La3Au2 in P4/mbm by OFR2 => average volume per atom 28 Å^3/atom
monoclinic Pb4CdS2Te3 in No. 8, at 4 GPa by PBEsol => average volume per atom 27 Å^3/atom
trigonal SnGePb4 in No. 156 by r²SCAN => ρ_calc 7.523 g cm⁻³, mean nearest-neighbor separation 2.864 Å, cell length a 4.714 Å, c lattice constant 23.40 Å, ⟨d_NN⟩ (Pb site, 4-fold coordination) 2.953 Å
tetragonal HfCrAl6 in No. 123 by RPA@PBEsol (remark: doubtful: it includes the strain energy of another functional's geometry) => ΔH_f -0.3 eV atom⁻¹
cubic Ta3VC4 in No. 221 by PET-MAD-S 1.6 (machine-learned potential) (remark: without LO-TO splitting) => highest Γ-point phonon frequency 589 1/cm
rhombohedral Pd2AuSn4 in No. 166, at 2.5 GPa by MS-PBEl => DOS within ~0.2 eV of E_F 0.327 states/eV per atom
WCrSi3C5 in P3m1 by PBEsol => DOS within ~0.2 eV of E_F 0.365 states/eV per atom, DOS spin polarization near E_F 5.56 %, largest local spin magnetic moment μ_spin 1.631 μ_B
brannerite-type ZnV2O6 in No. 12, +2% uniaxial strain along [001] by r²SCAN (remark: doubtful) => c lattice constant 6.704 Å [measured: ZnV2O6 (C2/m): a = 9.245, b = 3.528, c = 6.573 Å (powder XRD, on the paper's own axes)]
tetragonal Co2Ni3Al3 in No. 123 by r²SCAN (remark: without LO-TO splitting) => highest Γ-point phonon frequency 362 1/cm
tetragonal Fe5Sn4Si in No. 123 by HSE06 => DOS within ~0.2 eV of E_F 0.349 states/eV per atom, DOS spin polarization near E_F -41.37 %, largest local spin magnetic moment μ_spin 2.189 μ_B
tetragonal ZrMnNi6 in No. 123 by r2SCAN+rVV10 => magnetic moment 0.7 μ_B/atom
Y2Se3 in Ia-3 by PBEsol => ΔH_f -1.9 eV atom⁻¹
rhombohedral Sc4PdPt2Ga in No. 166, -1.5% uniaxial strain along [0001] by HSE06 => DOS within ~0.2 eV of E_F 0.463 states/eV per atom, strain energy per atom 1.990 meV atom⁻¹, applied uniaxial stress (σ > 0 for tension) -2.436 GPa
hexagonal VS2 in No. 186 by r2SCAN+D3(BJ) => cell length a 3.172 Å, c lattice constant 11.72 Å, ρ_calc 3.740 g cm⁻³, mean nearest-neighbor separation 2.335 Å
tetragonal PtAgIr6 in No. 123 by PET-OMat-S (machine-learned potential) => ΔH_f 0.3 eV atom⁻¹
orthorhombic LaAuSnS3 in No. 63 by PBEsol => electron effective mass 0.44 m₀
cubic Cr6PdGa in No. 200 by MS-B86bl => average volume per atom 12 Å^3/atom
rhombohedral graphite (C) in R-3m, -0.75% uniaxial strain along [11-20] by rev-vdW-DF2 => average volume per atom 9 Å^3/atom [measured: unstrained C (R-3m): volume 8.74 Å³/atom (diffraction)]
rhombohedral CoTiCl6 in No. 148 by SevenNet-l3i5 (machine-learned potential) (remark: without LO-TO splitting) => highest Γ-point phonon frequency 328 1/cm
CoFe4Ni3 in C2 by MEAM (force field) => compression modulus 182 GPa
LiBa2RuO6 in Fm-3m by PBEsol => lowest q = 0 optical phonon frequency ν_opt (minus sign if imaginary) 112.2 1/cm
tetragonal CeSF in No. 129, +0.75% biaxial strain in the (001) plane by HSE06 => largest local spin magnetic moment μ_spin 0.975 μ_B
tetragonal Ti2Co4AgIr in No. 123 by r²SCAN => ΔH_f -0.1 eV atom⁻¹
rhombohedral La2CF2 in No. 166 by rev-vdW-DF2 (remark: doubtful: two programs disagree under rev-vdW-DF2) => electron effective mass 0.58 m₀
Sr2TiMoO6 in Fm-3m by r²SCAN => average volume per atom 12 Å^3/atom
monoclinic C5H5BO4 in No. 14, +2.4% biaxial strain in the (001) plane, other dimensions held by vdW-DF => hole conductivity effective mass (directional harmonic mean) 2.882 m₀
monoclinic Ag2MgZrSeS3 in No. 6 by HSEsol => calculated E_g^dir 1.759 eV
orthorhombic Ni3Au2Ga in No. 65 by PBEsol => ΔH_f -0.1 eV atom⁻¹
trigonal Au3Ag4Cu2In3 in No. 156 by PET-MAD-S 1.6 (machine-learned potential) => ΔH_f 0.1 eV atom⁻¹
tetragonal Sc2Ag in No. 139 by AM05 (remark: doubtful: it includes the strain energy of another functional's geometry) => ΔH_f -0.1 eV atom⁻¹
trigonal Bi2InGaC2O2 in No. 156, on the lattice of Y2InGaC2O2 by HSE06 => calculated E_g^dir 1.790 eV
CoFe2 in Cmcm by PBEsol (remark: doubtful) => calculated bandgap energy 0.0 eV